Formula	Symmetry	Case	measured	Functional	Volume per atom [Å3/atom]
MgHgIn4S8	F-43m	ε_biax = +3% in the (110) plane	-	GGA-PBEsol	23.4
Hf3Zr2C5	C2/m	-1.6% [001] uniaxial strain	-	GGA-PBE	12.6
cubic PbTiO3	Pm-3m	at 12 GPa	PbTiO3 (P4mm) at ambient pressure: volume 12.62 Å³/atom (298 K, diffraction)	WC	11.4
Ag2InGaSe4	I-4	-	-	GGA-PBEsol	25.8
LiICl2	R-3m	-	-	LDA	28.7
WMoS2Te2	P-6m2	-	-	LDA	20.3
rock-salt GeSe	-	pressure: 1 GPa	GeSe (Pnma) at ambient pressure: volume 22.57 Å³/atom (diffraction)	TPSS	21.5
Mo2S3Se	P2/m	-	-	PET-MAD-S 1.6+D3(BJ) (machine-learned potential)	18.5
CaLa2TiO6	R-3	-	-	GGA-PBEsol	13.4
2H delafossite AuAlO2	-	-	-	MACE-MPA-0 (machine-learned potential)	11.5
In3GaTeSe3	P3m1	+2% [0001] uniaxial strain	-	PBE+D3(BJ)	30.1
CdMnTi2O6	Pmc21	-	-	PBE+U	11.1